DFT (PBEsol) gives half-Heusler HfNiPb (remark: without LO-TO splitting) a highest optical phonon frequency at Γ of 217 1/cm.

PET-OMat-S (machine-learned potential) gives Zr$_{3}$Cu$_{2}$NiGa$_{3}$ (P$\bar{6}$2m, No. 189) (remark: without LO-TO splitting) a highest optical phonon frequency at Γ of 236 1/cm.

r2SCAN meta-GGA predicts that GeO2 (Pna21) (-1% uniaxial strain along [100]) (remark: without LO-TO splitting) has a highest optical phonon frequency at Γ of 953 1/cm. In the lab, unstrained GeO2 (rutile-type, P42/mnm) shows a highest zone-centre phonon of 873 cm⁻¹ (300 K, micro-Raman spectroscopy).

r2SCAN meta-GGA predicts that ordered Mg$_{0.5}$Cd$_{0.25}$Zn$_{0.25}$Se (Cm, No. 8) (+0.8% biaxial strain parallel to (001)) (remark: without LO-TO splitting) has a highest optical phonon frequency at Γ of 295 1/cm.

MACE-MPA-0 (machine-learned potential) gives ordered MoNi$_{2}$Al$_{1.5}$Ga$_{1.5}$ (I4/mmm, No. 139) (remark: without LO-TO splitting) a highest optical phonon frequency at Γ of 302 1/cm.

PET-OMat-S (machine-learned potential) predicts that Sn$_{4}$ZnPbS$_{2}$Te$_{4}$ (Cm, No. 8) (remark: without LO-TO splitting) has a highest optical phonon frequency at Γ of 281 1/cm.

PET-OMat-S (machine-learned potential) predicts that InSb-IV (Cmcm, No. 63) (under uniaxial strain of +1.2% in the [100] direction) (remark: without LO-TO splitting) has a highest optical phonon frequency at Γ of 144 1/cm. Experimentally, unstrained InSb (F-43m) has a highest zone-centre phonon of 179.5 cm⁻¹ (300 K, THz-TDS and far-FTIR reflectivity).

PET-OMAD-S (machine-learned potential) predicts that MgTaIrZn (F$\bar{4}$3m, No. 216) (remark: without LO-TO splitting) has a highest optical phonon frequency at Γ of 309 1/cm.

EAM (force field) predicts that PtAg$_{5}$ (P$\bar{6}$m2, No. 187) (remark: without LO-TO splitting) has a highest optical phonon frequency at Γ of 170 1/cm.

DFT (PBEsol) gives TeSe$_{3}$O (P1, No. 1) (-2% biaxial strain parallel to (010)) (remark: without LO-TO splitting) a highest optical phonon frequency at Γ of 551 1/cm.

DFT (PBEsol) gives Na$_{3}$Ag$_{3}$Sb$_{2}$ (R$\bar{3}$m, No. 166) (remark: without LO-TO splitting) a highest optical phonon frequency at Γ of 224 1/cm.

SevenNet-0 (machine-learned potential) predicts that Bi$_{3}$O$_{4}$Br (P4/mmm, No. 123) (remark: without LO-TO splitting) has a highest optical phonon frequency at Γ of 496 1/cm.

DFT (PBEsol) gives B2 MnPd (Pm-3m) (+1% biaxial strain in the (110) plane) (remark: not the ground state; without LO-TO splitting) a highest optical phonon frequency at Γ of 212 1/cm.

r2SCAN meta-GGA predicts that CdBe$_{3}$S$_{3}$Se (Pmm2, No. 25) (under uniaxial strain of +1.5% in the [100] direction) (remark: without LO-TO splitting) has a highest optical phonon frequency at Γ of 606 1/cm.

PET-OMat-S (machine-learned potential) predicts that Ni$_{6}$Zn$_{2}$N (Fm$\bar{3}$m, No. 225) (remark: without LO-TO splitting) has a highest optical phonon frequency at Γ of 601 1/cm.

DFT (PBEsol) gives Sr2PdPtSn6 (Amm2) (remark: without LO-TO splitting) a highest optical phonon frequency at Γ of 202 1/cm.

PET-OMAD-S (machine-learned potential) gives BaBi$_{2}$O$_{6}$ (P$\bar{3}$1m, No. 162) (remark: without LO-TO splitting) a highest optical phonon frequency at Γ of 545 1/cm.

DFT (PBEsol) gives Ni$_{3}$CuAl$_{4}$ (P4/mmm, No. 123) (remark: without LO-TO splitting) a highest optical phonon frequency at Γ of 370 1/cm.

DFT (PBEsol) gives TaPd (P4/mmm, No. 123) (remark: without LO-TO splitting) a highest optical phonon frequency at Γ of 182 1/cm.

DFT (PBEsol) gives TiCoNiGa (I$\bar{4}$m2, No. 119) (under 4 GPa) (remark: without LO-TO splitting) a highest optical phonon frequency at Γ of 313 1/cm.

r2SCAN meta-GGA predicts that RbInMo2O8 (P-3m1) (remark: without LO-TO splitting) has a highest optical phonon frequency at Γ of 985 1/cm.

r2SCAN meta-GGA gives Ga$_{4}$B$_{2}$As$_{3}$Sb$_{3}$ (P3m1, No. 156) (+1.5% biaxial strain parallel to (0001)) (remark: without LO-TO splitting) a highest optical phonon frequency at Γ of 630 1/cm.

PET-OMat-S (machine-learned potential) gives Rh$_{2}$PtNiAl$_{4}$ (R$\bar{3}$m, No. 166) (remark: without LO-TO splitting) a highest optical phonon frequency at Γ of 323 1/cm.

DFT (PBEsol) gives stannite Cu2CdSnS4 (I-42m) (+2.4% uniaxial strain along [001], other dimensions held) (remark: without LO-TO splitting) a highest optical phonon frequency at Γ of 327 1/cm.

r2SCAN+D3(BJ) gives WSeTe (C2/m, No. 12) (-3% (100) biaxial strain, out-of-plane dimension fixed) (remark: without LO-TO splitting) a highest optical phonon frequency at Γ of 302 1/cm.

r2SCAN meta-GGA gives Ti$_{2}$Cr (Cmcm, No. 63) (under uniaxial strain of -1.2% in the [010] direction) (remark: without LO-TO splitting) a highest optical phonon frequency at Γ of 285 1/cm.

PET-OMat-S (machine-learned potential) predicts that Ba4ZnAl (P4/mmm) (remark: without LO-TO splitting) has a highest optical phonon frequency at Γ of 163 1/cm.

r2SCAN meta-GGA gives ordered Ta$_{0.5}$Nb$_{2.5}$In (I4/mmm, No. 139) (remark: without LO-TO splitting) a highest optical phonon frequency at Γ of 234 1/cm.

LDA+SOC gives CaMgSbH (P4/nmm, No. 129) (keeping the CaMgBiH lattice) (remark: without LO-TO splitting) a highest optical phonon frequency at Γ of 783 1/cm.

DFT (PBEsol) predicts that Ga2SeTe2 (Imm2) (+3% biaxial strain in the (001) plane, other dimensions held) (remark: without LO-TO splitting) has a highest optical phonon frequency at Γ of 252 1/cm.

PET-MAD-S 1.6 (machine-learned potential) gives FrRbAg2Te2 (P-3m1) (remark: without LO-TO splitting) a highest optical phonon frequency at Γ of 126 1/cm.

PET-OMat-S+D3(BJ) (machine-learned potential) predicts that CaO (+2% (110) biaxial strain, out-of-plane dimension fixed) (remark: without LO-TO splitting) has a highest optical phonon frequency at Γ of 259 1/cm. When unstrained CaO (Fm-3m) is measured, the highest zone-centre phonon is 295 cm⁻¹ (infrared dielectric response).